Computed values

crystal & symmetry & system & method & remark & result & experiment \\
\hline
AlInO3 & R3c & - & LDA & without LO-TO splitting & highest zone-center phonon frequency 694 cm⁻¹ & - \\
lonsdaleite (carbon) & P6$_{3}$/mmc & ε$_{biax}$ = +2% in the (0001) plane & MACE-MPA-0 (machine-learned potential) & without LO-TO splitting & highest zone-center phonon frequency 1205 cm⁻¹ & unstrained C (diamond, Fd-3m): highest zone-centre phonon 1332 cm⁻¹ (single crystal, Raman) \\
HfRuSr$_{2}$O$_{6}$ & I4/m & - & MACE-MPA-0 (machine-learned potential) & - & lowest optical phonon at the zone centre (negative if imaginary) -36.32 cm⁻¹ & - \\
chalcopyrite zinc germanium arsenide & - & under uniaxial strain of +1.5% in the [001] direction, other dimensions fixed & PET-OMat-S (machine-learned potential) & without LO-TO splitting & highest zone-center phonon frequency 253 cm⁻¹ & unstrained ZnGeAs2 (I-42d): highest zone-centre phonon 276 cm⁻¹ (room-temperature micro-Raman) \\
MoS2 & - & sheet, +1.2% biaxial strain in its plane & PBE & - & ionization potential 5.85 eV & - \\
stannous oxide & - & 2D slab & MS2 & - & electron affinity 2.57 eV & - \\
Sb$_{2}$S$_{2}$Te & I4/mmm & - & PBE & - & formation energy 0.01 eV per atom & - \\
In$_{8}$AuSb & C222 & - & PBEsol & doubtful: it includes the strain energy of another functional's geometry & formation energy -0.05 eV per atom & - \\
CoSO4 & Cmcm & at 1.5 GPa & HSE06 & - & calculated band gap 4.70 eV & - \\
AlFe$_{2}$BiO$_{6}$ & R3 & (0001)-plane biaxial strain: -2.4%, cell clamped out of plane & SCAN & - & mean electron effective mass 1.72 electron masses & - \\
CuPt-ordered In$_{2}$PAs & - & ε$_{biax}$ = +2% in the (0001) plane & PBE & - & energy relative to the unstrained cell 7.494 meV/atom; mean in-plane stress, positive in tension 2.125 GPa & - \\
B$_{2}$NP & P$\bar{6}$m2 & - & rev-vdW-DF2 & - & shear modulus (Hill average) 45.42 GPa; Young's modulus (Hill average) 117.2 GPa; elastic constant C11 440.2 GPa; elastic constant C12 228.8 GPa; elastic constant C13 3.14 GPa & - \\
hafnium orthosilicate & Cmmm & ε$_{biax}$ = +2.4% in the (100) plane & PBE & - & mean electronic relative permittivity 4.336; long-wavelength refractive index (mean over directions) 2.082 & unstrained HfSiO4 (phase not stated): electronic permittivity 3.8 \\
Ge$_{2}$TeS$_{2}$Se & - & 2D slab & PBEsol & doubtful & density of states within about 0.2 eV of the Fermi level 0.308 states/eV per atom & - \\
Hf$_{2}$LaKO$_{6}$ & Amm2 & - & PBEsol & doubtful; without LO-TO splitting & highest zone-center phonon frequency 780 cm⁻¹ & - \\
dhcp magnesium metal & - & - & LDA & doubtful & mean Fermi velocity 8.837 10⁵ m/s & - \\
Na2ZnGe & Cmcm & - & PBE & - & longest distance from Zn to its first shell of neighbours 2.759 Å & - \\
TiPdSi2 & Pmc21 & +1% biaxial strain in the (100) plane & PBEsol & - & longest distance from Pd to its first shell of neighbours 2.836 Å; strain normal to the (100) plane -1.243 % & - \\
B1 lead(II) selenide & - & ε$_{biax}$ = -1% in the (111) plane & PBEsol & - & lattice constant a 6.085 Å; density 8.441 g/cm³; mean distance to the nearest neighbour 3.042 Å; shortest distance from Se to its first shell of neighbours 3.042 Å; longest distance from Se to its first shell of neighbours 3.042 Å; strain normal to the (111) plane 1.087 % & unstrained PbSe (Fm-3m): a = 6.147 Å (300 K); unstrained PbSe (rock salt, Fm-3m): density 8.26 g/cm³ \\
Cs2SnBr3I3 & R3m & - & SevenNet-l3i5 (machine-learned potential) & without LO-TO splitting & highest zone-center phonon frequency 173 cm⁻¹ & - \\
MoWS$_{2}$Se$_{2}$ & P$\bar{6}$m2 & ε$_{biax}$ = -1.5% in the (0001) plane & PBE+D3(BJ) & without LO-TO splitting & highest zone-center phonon frequency 463 cm⁻¹ & - \\
ZrHfS$_{2}$Se$_{2}$ & Cm & - & PBE+D3(BJ) & - & lattice constant a 13.41 Å; lattice constant b 3.674 Å; lattice constant c 6.356 Å; density 5.924 g/cm³; mean distance to the nearest neighbour 2.581 Å; β of the conventional cell 118.3 ° & - \\
Nb$_{3}$YC$_{3}$ & P$\bar{6}$m2 & ε$_{biax}$ = -3% in the (0001) plane & PBE & - & volume 15.7 Å³ per atom & - \\
Sn$_{5}$Ge$_{7}$ & C2 & (010)-plane biaxial strain: +3%, cell clamped out of plane & HSE06 & - & calculated band gap 0.20 eV & - \\
GeBiGaTe$_{4}$ & R3m & - & rev-vdW-DF2 & - & formation energy -0.15 eV per atom & - \\
Au2PbS3 & Cc & +0.5% uniaxial strain along [010] & PBE & - & volume 35.1 Å³ per atom & - \\
Pt$_{2}$GeSi & Pmc2$_{1}$ & ε$_{biax}$ = +1% in the (001) plane & PBEsol & - & density of states within about 0.2 eV of the Fermi level 0.240 states/eV per atom; energy relative to the unstrained cell 2.223 meV/atom; mean in-plane stress, positive in tension 2.231 GPa & - \\
Cu2ScAlO4 & P2/m & - & SevenNet-l3i5+D3(BJ) (machine-learned potential) & - & bulk modulus 159 GPa & - \\
In4TeSeS2 & - & free-standing 2D crystal, in-plane uniaxial ε = +1%, ⊥ shortest lattice translation & PBE & doubtful & electron affinity 4.62 eV & - \\
CuO4I & I-42m & on the lattice of AgO4I & PBEsol+D3(BJ) & - & calculated band gap 0.00 eV & - \\
AlTaO4 & Cmmm & - & PBEsol & - & mean electron effective mass 0.82 electron masses & - \\
clinoenstatite-type magnesium metagermanate & - & at a pressure of 6 GPa & TPSS & - & mean electron effective mass 0.34 electron masses & - \\